compound  symmetry  case  experimental value  functional  remark  result
Sr2TiFeO6  #225  -1.5% uniaxial strain along [110]  -  DFT (PBEsol)  doubtful  D(E) averaged from about 0.2 eV below to about 0.2 eV above E_F 0.317 states/eV per atom; spin polarisation in the vicinity of the Fermi level -99.17 %; maximum local spin moment 1.552 Bohr magnetons; energy difference ΔE with respect to the unstrained lattice 2.375 meV atom⁻¹; σ (uniaxial, tension positive) -4.549 GPa
GaVC2  Cm  +4.5% biaxial strain in the (001) plane, other dimensions held  -  DFT (r2SCAN)  -  calculated direct band gap 0.841 eV
K2TaNbO6  #160  -  KTa0.5Nb0.5O3 (alloy): band gap = 3.6 eV  DFT (PBE)  -  calculated energy gap 2.28 eV
Cd2InFeO5  #194  -  -  PBE+U  -  E_f -1.58 eV atom⁻¹
potassium triiodide (KI3)  #139  -  KI3 (phase not stated): formation enthalpy = -76.6 kcal/mol (298 K)  DFT (PBEsol)  -  E_f -0.84 eV atom⁻¹
FeRu  Pm-3m  -  -  DFT (PBEsol)  doubtful  D(E) averaged from about 0.2 eV below to about 0.2 eV above E_F 1.373 states/eV per atom
2H-SiGe  -  -  -  WC  -  cell volume per atom 21.4 Å3/atom
Mn2AuZn  #123  +0.75% uniaxial strain along [110]  -  SevenNet-0 (machine-learned potential)  not the ground state  energy difference ΔE with respect to the unstrained lattice 0.225 meV atom⁻¹; σ (uniaxial, tension positive) 0.608 GPa
Nb2TiVSi4  #25  +1.2% uniaxial strain along [100]  -  DFT (PBEsol)  -  unit-cell parameter a 3.309 angstrom; b lattice parameter 7.735 angstrom; unit-cell parameter c 4.584 angstrom; density ρ 5.619 g/cc; avg. NN distance r_NN 2.552 angstrom; minimum first-shell distance around V 2.508 angstrom
L21 Ni2MnIn  -  -1.6% biaxial strain in the (001) plane  unstrained Ni2MnIn (Fm-3m): volume = 13.96 Å³/atom (diffraction)  DFT (PBE)  -  cell volume per atom 13.8 Å3/atom
RbCdCrF6  Imma  -  -  PBE+U  -  magnetization M 0.00 μ_B/atom
TiSe  P63/mmc  +1.2% biaxial strain in the (0001) plane  -  SevenNet-l3i5 (machine-learned potential)  -  energy difference ΔE with respect to the unstrained lattice 2.259 meV atom⁻¹; average in-plane normal stress (+ tensile, − compressive) 1.639 GPa
wurtzite lithium bromide  -  -  LiBr (Fm-3m): highest zone-centre phonon = 171 cm⁻¹ (film, 295 K, far-infrared transmission minimum)  DFT (PBE)  without LO-TO splitting  highest Γ-point phonon frequency 331 cm-1
CaMgFe4O8  #160  -  -  DFT (PBE)  -  magnetization M 0.58 μ_B/atom
LaGa2  #191  on the lattice of LaCu2  -  revPBE+D3(BJ)  -  calculated energy gap 0.00 eV
B2 VMn  -  -  -  vdW-DF-cx  doubtful  D(E) averaged from about 0.2 eV below to about 0.2 eV above E_F 0.348 states/eV per atom
NbSeTe  -  freestanding sheet, on the lattice of MoSeTe  -  DFT (PBE)  -  D(E) averaged from about 0.2 eV below to about 0.2 eV above E_F 1.312 states/eV per atom
stannic sulfide (SnS2)  -  freestanding sheet  -  PET-MAD-S 1.6 (machine-learned potential)  -  mean 2D Young's modulus 67.85 N/m
AlGaP2  #46  -  -  DFT (PBE)  -  E_f -0.53 eV atom⁻¹
ZrSnS4  #10  at 1.5 GPa  -  PBE+D3(BJ)  -  lowest Γ-point phonon frequency excluding acoustic modes (imaginary reported as negative) 44.97 cm-1
alpha-disodium disulfide  #189  -  -  DFT (PBE)  -  orientationally averaged effective hole mass (harmonic average) 1.062 m_0
purple plague (Al2Au)  -  -  -  DFT (PBE)  -  lowest Γ-point phonon frequency excluding acoustic modes (imaginary reported as negative) 219.0 cm-1
GeZn5O6  P3m1  -  -  SevenNet-0 (machine-learned potential)  -  E_f -1.35 eV atom⁻¹
CsNS  #38  -  -  DFT (r2SCAN)  without LO-TO splitting  highest Γ-point phonon frequency 1073 cm-1
Ag5NiSn2  #6  -  -  DFT (PBE)  doubtful: it includes the strain energy of another functional's geometry  E_f 0.05 eV atom⁻¹
AgGaOS  #156  -  -  MACE-MPA-0 (machine-learned potential)  -  E_f -0.56 eV atom⁻¹
Ti2TaNbRu4  Pmmm  -  -  DFT (PBE)  without LO-TO splitting  highest Γ-point phonon frequency 287 cm-1
Sr2CoTeO6  #87  -  Sr2CoTeO6 (P21/c): ordered moment = 2.15 μB (for Co, 2.9 K, neutron powder diffraction)  WC  -  D(E) averaged from about 0.2 eV below to about 0.2 eV above E_F 0.572 states/eV per atom; spin polarisation in the vicinity of the Fermi level -99.74 %; maximum local spin moment 2.512 Bohr magnetons
InGaSe2  #123  -  -  DFT (PBEsol)  -  elastic modulus C33 101.5 GPa; elastic modulus C44 17.43 GPa; isotropic Poisson ratio (VRH) 0.349; longitudinal wave velocity of the polycrystalline aggregate 3.744 km/s; transverse elastic wave velocity in the polycrystal 1.801 km/s; Debye temperature (elastic) 213.5 K
niobium monophosphide (NbP)  #109  +0.5% biaxial strain in the (001) plane  -  DFT (r2SCAN)  -  lowest Γ-point phonon frequency excluding acoustic modes (imaginary reported as negative) 181.0 cm-1
Ti2MnFe  #123  +0.75% biaxial strain in the (001) plane  -  CHGNet 0.3.0 (machine-learned potential)  without LO-TO splitting  highest Γ-point phonon frequency 273 cm-1
Na2In2GeS6  Cc  +2.25% uniaxial strain along [100], other dimensions held  -  DFT (PBE)  -  electron effective mass m* 0.29 m_0